DFT results

crystal  space group  system  theory  remark  result  lab value
scandium indium aluminum nitride Sc3InAlN5  C2/m  -  PBE  -  ΔE relative to the Imm2 configuration -15.68 meV atom⁻¹  -
Rh  Fm-3m  -  PBE  -  second-order elastic constant C44 185.9 GPa; Poisson's ratio from the Hill-averaged bulk and shear moduli 0.253; polycrystalline P-wave velocity 6.180 km s⁻¹; aggregate shear-wave velocity VS 3.556 km s⁻¹; Debye temperature ΘD from the average sound velocity 486.9 K  C44 = 184 GPa (fcc, 300 K), Poisson's ratio = 0.26 (fcc, 293 K), longitudinal speed of sound = 6190 m/s, transverse speed of sound = 3470 m/s, Debye temperature = 480 K (compiled low-temperature limit)
KPCO  R3m  -  PBEsol  -  static relative permittivity 6  -
Sr2TiSnO6  P4/mmm  -  LAK  doubtful  electron band mass 0.73 m_0  -
rock salt ScSe  Fm-3m  under uniaxial strain of +1.6% in the [111] direction  r2SCAN  -  calculated electronic band gap 0.0 eV  -
ordered Cd0.5Zn0.5S  P6_3mc  +2% biaxial (10-10) strain at constant perpendicular cell length  PBEsol  without LO-TO splitting  ω_max(Γ) 319 cm^-1  -
intermetallic Rh3Co7  P3m1  ε_biax = +2% in the (0001) plane  PBEsol  -  average volume per atom 12 Å3/atom  -
HfSnS2Se2  -  two-dimensional crystal, +2% in-plane uniaxial strain perpendicular to the shortest lattice vector, other dimensions fixed  r2SCAN  -  average nearest-neighbor distance 2.578 angstrom; thickness between the outermost atoms 2.994 angstrom; d_min(S–first shell) 2.496 angstrom; maximum first-shell bond length around sulfur 2.824 angstrom  -
ordered Ta1.5Nb0.5O5  Pm  under +3% shear between [100] and [001]  PBE  -  strain energy 2.234 meV atom⁻¹; tangential stress 1.677 GPa  -
intermetallic Ca3La3Sn2  Pmmm  ε_biax = -3% in the (001) plane  PBE+D3(BJ)  -  DOS within ~0.2 eV of EF 1.000 states/eV per atom  -
ordered MoS1.5Se0.5  -  two-dimensional crystal, -0.5% in-plane biaxial strain  PBEsol  doubtful  electron affinity 3.8 eV  -
W  Im-3m  -  PBEsol  -  DOS within ~0.2 eV of EF 0.450 states/eV per atom; mean Fermi velocity ⟨vF⟩ 8.221 10⁵ m/s; VRH shear modulus G 157.3 GPa; VRH Young's modulus 406.8 GPa; second-order elastic constant C11 547.7 GPa; second-order elastic constant C12 216.9 GPa  shear modulus = 162.4 GPa (polycrystal, ultrasonic interferometry with X-ray diffraction), Young's modulus = 390 GPa, C11 = 515 GPa (bcc, 298 K), C12 = 198 GPa (cubic, single crystal, 293 K)
ordered SnS0.5Te0.5  R-3m  -  LDA  -  second-order elastic constant C44 53.69 GPa; Poisson's ratio from the Hill-averaged bulk and shear moduli 0.246; polycrystalline P-wave velocity 4.044 km s⁻¹; aggregate shear-wave velocity VS 2.348 km s⁻¹; Debye temperature ΘD from the average sound velocity 259.9 K  -
rock-salt CaTe  Fm-3m  -  r2SCAN  without LO-TO splitting  ω_max(Γ) 157 cm^-1  -
cubic perovskite CsCaBr3  Pm-3m  at 3 GPa  r2SCAN  -  a-axis lattice constant 5.517 angstrom; mass density 4.080 g cm⁻³; average nearest-neighbor distance 2.987 angstrom; d_min(Br–first shell) 2.759 angstrom; maximum first-shell bond length around bromine 2.759 angstrom; (V − V0)/V0 -9.899 %  CsCaBr3 (Pm-3m): density = 3.72 g/cm³ (Eu2+-doped); CsCaBr3 (Pm-3m) at ambient pressure: a = 5.69 Å
gallium aluminum oxide GaAlO3  Cm  ε_biax = -1% in the (010) plane  LDA  -  harmonic mean of the directional hole effective masses 3.917 m_0  -
titanium cobalt germanide TiCoGe  P-62m  +1.6% biaxial (0001) strain at constant perpendicular cell length  PBEsol  -  total magnetic moment per atom 0.1 μB per atom  -
aluminum antimonide AlSb  Cmcm  -  WC  doubtful: it includes the strain energy of another functional's geometry  energy difference ΔE with respect to the wurtzite phase 123.9 meV atom⁻¹  -
strontium calcium lead oxide SrCaPb2O6  P4/mmm  -  LDA  -  E_form -1.9 eV/atom  -
ordered Sc0.25In0.75N  Pm-3m  -  PET-OMAD-S (machine-learned potential)  -  bulk modulus K 183 GPa  -
Al2Ga2P2AsSb  Cm  -1% biaxial strain in the (100) plane  PBEsol  -  harmonic mean of the directional hole effective masses 0.194 m_0; strain energy 2.397 meV atom⁻¹; ⟨σ∥⟩ (tension positive) -1.627 GPa  -
rhombohedral perovskite LaAlO3  -  at 3 GPa  HSE06  -  calculated minimum vertical band gap 5.547 eV  LaAlO3 (R-3c) at ambient pressure: band gap = 5.6 eV (single crystal, optical measurement)
Fe3Co4Pt  Cmmm  +2.4% uniaxial strain along [001]  PBEsol  -  calculated electronic band gap 0.0 eV  -
magnesium hafnium oxide Mg3Hf2O7  Cmc2_1  -  PBEsol  -  calculated electronic band gap 4.5 eV  -
Cd5S3SeTe  R3m  -  PBE  -  average volume per atom 29 Å3/atom  -
zirconium tin platinum selenide ZrSnPtSe6  R3  -  HSE06@PBE  -  calculated minimum vertical band gap 1.692 eV  -
GaBP2  P-4m2  -  PBEsol  -  E_form -0.2 eV/atom  -
tungsten molybdenum nitride W2MoN3  P-6m2  -  SevenNet-l3i5 (machine-learned potential)  -  VRH shear modulus G 98.71 GPa; VRH Young's modulus 272.4 GPa; second-order elastic constant C11 521.1 GPa; second-order elastic constant C12 300.4 GPa; second-order elastic constant C13 282.6 GPa; second-order elastic constant C33 625.5 GPa  -
HfZrV2Si2Ge2  Pmm2  -  PBEsol  -  DOS within ~0.4 eV of EF 0.797 states/eV per atom  -
hafnium tantalum carbide HfTaC2  P4/mmm  -  PBEsol  -  second-order elastic constant C13 113.9 GPa; second-order elastic constant C33 692.2 GPa; second-order elastic constant C44 192.2 GPa; Poisson's ratio from the Hill-averaged bulk and shear moduli 0.203; polycrystalline P-wave velocity 6.574 km s⁻¹; aggregate shear-wave velocity VS 4.013 km s⁻¹  -
intermetallic Pb2Pd3Al  R-3m  -  PET-MAD-S 1.6 (machine-learned potential)  without LO-TO splitting  ω_max(Γ) 266 cm^-1  -
BN  F-43m  -  PBE  -  mass density 3.459 g cm⁻³; average nearest-neighbor distance 1.570 angstrom; a-axis lattice constant 3.626 angstrom; average of the 4 shortest interatomic distances from the N site 1.570 angstrom  density = 3.49 g/cm³ (cubic (c-BN)), a = 3.616 Å (cubic, 300 K)